DFT results

Ni₂CoPtB₂ (Fmm2) by DFT-r2SCAN => calculated band gap 0.00 eV
LaCuK₂Cl₆ (Fm-3m), P = 2 GPa by PBEsol+D3(BJ) => calculated band gap 2.49 eV
Ca3Ag3AsP2 (P-62m), P-62m order with 67% unlike pairs by r2SCAN+D3(BJ)-ATM => calculated band gap 0.00 eV
ordered W₀.₇₅Mo₀.₂₅Te₂ (Pm) by HSEsol => calculated band gap 0.00 eV
LaYSc2O6 (I-42m), +1% biaxial strain in the (110) plane by DFT-PBEsol => calculated band gap 3.11 eV
AlTi₃C₂ MAX phase, -3% equibiaxial strain in (0001) by DFT-PBE => calculated band gap 0.00 eV [experimental value: unstrained AlTi3C2 (MAX phase, P63/mmc): band gap 0 eV (a metal, no gap)]
ordered SnSe₀.₄Te₀.₆ (R-3m), uniaxial strain ∥ [0001]: -1.2% by DFT (LDA) => calculated band gap 0.00 eV
ordered Sn₀.₂Ge₀.₁Si₀.₇ (Cm), +2% equibiaxial strain in (010) by GW (G0W0 from PBE) => calculated band gap 0.59 eV
Janus SnSSe by HSE06@PBE => calculated band gap 1.28 eV [experimental value: SnSSe (alloy, P-3m1): band gap 1.59 eV (nanostructure, diffuse reflectance)]
In3Al2P5 (R3m) by DFT-PBE => calculated band gap 1.18 eV [experimental value: In3Al2P5 (alloy, P63mc): band gap 2.23 eV (nanostructure, 300 K, photoluminescence)]
ordered MnSe₀.₂₅Te₀.₇₅ (Pmm2), +5.4% [100]/[001] shear strain by DFT (LDA) => calculated band gap 0.22 eV
WS₃ (Pm-3m) by HSEsol => calculated band gap 0.00 eV
AlAs (P6₃/mmc), P = 2 GPa by DFT (LDA) => calculated band gap 0.00 eV [experimental value: AlAs (F-43m) at ambient pressure: band gap 2.16 eV (approximate)]
4H-SiC, -2.4% equibiaxial strain in (0001) by HSE06@PBE => calculated band gap 2.97 eV [experimental value: unstrained SiC (4H, P63mc): band gap 3.3 eV (approximate)]
TiRu2Al (Fm-3m), on the lattice of TiNi2Al by DFT-PBEsol => calculated band gap 0.00 eV
MoW₂Si₆ (C2/m), uniaxial strain ∥ [100]: +1.5% by DFT-PBEsol => calculated band gap 0.00 eV
2H-WS₂ (P6₃/mmc) by PBE0@PBE => calculated band gap 2.13 eV [experimental value: band gap 1.4 eV (indirect, bulk)]
MnMgTe₂ (P3m1) by DFT-PBEsol => calculated band gap 0.18 eV
SnHfO4 (Cmmm) by DFT-HSE06 => calculated band gap 4.05 eV
ordered In₀.₇₅Ga₀.₂₅Sb₀.₂₅As₀.₇₅ (Pmm2), +1% equibiaxial strain in (001) by DFT (LDA) => calculated band gap 0.00 eV
Bi5Sb3Se12 (Pm), +3.6% shear strain between [100] and [010] by HSE06@PBE => calculated band gap 1.40 eV
GePN3 (Amm2) by GW (G0W0 from PBE) => calculated band gap 2.03 eV
ZrNCl (R-3m), -1.5% equibiaxial strain in (0001) by rev-vdW-DF2 => calculated band gap 1.74 eV [experimental value: unstrained ZrNCl (R-3m): band gap 3.0 eV]
2H-WSe2 (P63/mmc) by GW (G0W0 from LDA) (remark: doubtful) => calculated band gap 1.64 eV [experimental value: band gap 1.2 eV (indirect)]
InLi₄Ge (P-6m2) by BLYP => calculated band gap 0.00 eV
HfPbO₃ (P4mm), in the PbTiO₃ lattice by DFT-PBEsol => calculated band gap 2.17 eV [experimental value: unstrained HfPbO3 (perovskite, Pbam): band gap 3.4 eV (optical measurement)]
MnPS₃, sheet by DFT-PBE (remark: not the ground state; doubtful: the gap is so narrow that the bands may be crossed or inverted) => calculated band gap 0.11 eV
AlB₃N₄ (Imm2), P = 1 GPa by PBE+D3(BJ) => calculated band gap 2.16 eV
TiNbMoSi6 (P2), +0.75% biaxial strain in the (001) plane by LAK => calculated band gap 0.00 eV
Zr2S3Se, sheet by DFT-HSE06 => calculated band gap 1.66 eV
GeTiO₄ (F-43m), -3% equibiaxial strain in (001) by revPBE => calculated band gap 4.27 eV
Sn₂CaO₃ (P4/nmm) by DFT (LDA) => calculated band gap 1.29 eV